First-principles data

DFT (PBEsol) predicts that Hg2MgSTe2 in #44 has a volume of 30.5 Å³/atom. Tersoff (force field) gives wurtzite GaAs a volume of 22.6 Å³/atom. Experimentally, GaAs (F-43m) has a volume of 22.59 Å³/atom (diffraction).